trigonal Mo2V2S7Se in P3m1, Sc_Mo (site 1 of 2), 1 in 6 / PBEsol+DMFT / long-time d-shell moment in the paramagnet (maximum over sites) 0.572 μ_B / largest instantaneous d-shell moment m_inst 1.856 μ_B
L12 TiPd3, Ag_Pd, 1 in 24 / LDA (remark: doubtful: it includes the strain energy of another functional's geometry) / substitution energy 1.33 eV
Sb4As2Te3S in Cm / LDA (remark: doubtful: it includes the strain energy of another functional's geometry) / excess enthalpy over a mechanical mixture of C2/m Sb2AsS2 and C2/m Sb2AsTe2 16.85 meV atom⁻¹
monoclinic Si2C in P2/m, neutral C_i, 24-atom cell / M11-L / DOS near EF (about ±0.4 eV) 0.141 states/eV per atom
L12 PdCu3 in Pm-3m / GGA-PBEsol / formation energy per atom -0.10 eV per atom
trigonal Ni2In3 in P-3m1 / SG4 / DOS near EF (about ±0.4 eV) 0.352 states/eV per atom
tetragonal YB4 in P4/mbm / optB88-vdW / DOS near EF (about ±0.4 eV) 0.112 states/eV per atom
InGa3Al3As7 in Cm, neutral Al-on-Ga antisite (site 3 of 3), 42-atom cell / HISS / calculated largest gap near EF 1.507 eV / calculated gap between the highest occupied and lowest unoccupied levels 1.507 eV
orthorhombic CdHg2SeTe2 in Cmc2_1, (010) slab, 7.8 Å film / HSE / calculated band gap Eg 1.58 eV
rhombohedral ZrSeHI in R3m, 2D slab, 1 layer / LDA (remark: doubtful) / VBM depth below vacuum 4.40 eV
rhombohedral CaZnPH in R-3m, neutral Zn_i, 32-atom cell / HSE12s / calculated largest gap near EF 0.581 eV / calculated gap between the highest occupied and lowest unoccupied levels 0.581 eV
cubic LiZrRhPb in F-43m, (110) slab, 13.7 Å film / LDA (remark: doubtful: it includes the strain energy of another functional's geometry) / γ_surf 1.69 J m-2
orthorhombic Ti3Ir2NiInAl2 in Amm2 / SevenNet-l3i5 (machine-learned potential) / formation energy per atom -0.72 eV per atom
tetragonal HfZr4Zn5 in P4/mmm / HISS / calculated band gap Eg 0.00 eV
cubic PdBiAs in P2_13 / r²SCAN / a-axis lattice constant 6.405 Å / mass density 9.868 g/cm3 / average nearest-neighbour interatomic distance 2.622 Å / smallest interatomic separation 2.553 Å
monoclinic W7Mo5 in C2/m, (100) slab, 13.3 Å film / HSE / WF 4.74 eV
tetragonal CrAl3 in I4/mmm, W_Cr, 1 in 8 / GGA-PBEsol / substitution energy 0.04 eV
orthorhombic Sc2SbSe in Pmmn, (001) slab, 20.7 Å film / r²SCAN / DOS near EF (about ±0.2 eV) 0.481 states/eV per atom
trigonal Y6CoSn2 in P31m, neutral Y_Sn, 27-atom cell, from the pure elements / r²SCAN / E_form 2.35 eV
monoclinic NbW2MoSe8 in Cm, neutral Vac_Se (site 7 of 8), 24-atom cell, from the pure elements / optB88-vdW (remark: doubtful: it includes the strain energy of another functional's geometry) / E_form 2.26 eV
trigonal In6P5Sb in P3m1, neutral Vac_In (site 4 of 6), 36-atom cell / SCAN+rVV10 (remark: doubtful: the moment doesn't fit the electron count, so bands are partly filled on this k-mesh) / M_tot per cell 2.114 μ_B / highest spin magnetic moment among all atomic sites 0.302 μ_B
alpha-TiO in C2/m / r²SCAN / a-axis lattice constant 9.320 Å / unit cell dimension b 4.136 Å / c 5.844 Å / mass density 4.933 g/cm3 / average nearest-neighbour interatomic distance 2.043 Å / lattice angle β of the conventional cell 107.4 degrees; vs observed: a = 9.34 Å (diffraction, on the paper's own axes), density = 4.93 g/cm³ (α, monoclinic, theoretical density)
tetragonal Sr3TiO5 in I4/mcm, Na_Sr (10-fold site), 1 in 12 / BEEF-vdW / M_tot per cell 1.002 μ_B / highest spin magnetic moment among all atomic sites 0.192 μ_B
tetragonal KC in I4_1/acd, B_C, 1 in 16 / HSE / substitution energy 2.44 eV
tetragonal Ba2CuWO6 in I4/mmm, neutral Vac_O (6-fold site), 30-atom cell / PBEsol+DMFT / long-time d-shell moment in the paramagnet (maximum over sites) 0.000 μ_B / largest instantaneous d-shell moment m_inst 0.205 μ_B
orthorhombic BeAg2GeTe4 in Fmm2 / BEEF-vdW / DOS near EF (about ±0.4 eV) 0.403 states/eV per atom
ZrTiSn2Se8 in P3m1, Pb substituting for Sn (site 2 of 2), 1 in 6 / SCAN+rVV10 (remark: doubtful: it includes the strain energy of another functional's geometry) / substitution energy 1.13 eV
tetragonal Fr2ZnF4 in I4/mmm, S_F (next to 1 Zn), 1 in 20 / GAM (remark: doubtful: it includes the strain energy of another functional's geometry) / substitution energy 5.36 eV
NbO in Pm-3m, P substituting for O, 16.7% P / WC / DOS near EF (about ±0.4 eV) 0.385 states/eV per atom
orthorhombic InBr2 in Pnna, (001) slab, 15.5 Å film / HISS / VBM depth below vacuum 7.48 eV
monoclinic YScN2 in P2/m, neutral Y_Sc (site 2 of 2), 24-atom cell, from the pure elements / HSE (remark: doubtful: it includes the strain energy of another functional's geometry) / E_form 0.65 eV
monoclinic Y3Fe7Si2 in C2/m / r²SCAN / DOS near EF (about ±0.4 eV) 0.548 states/eV per atom / spin polarization around the Fermi energy -26.11 % / highest spin magnetic moment among all atomic sites 2.719 μ_B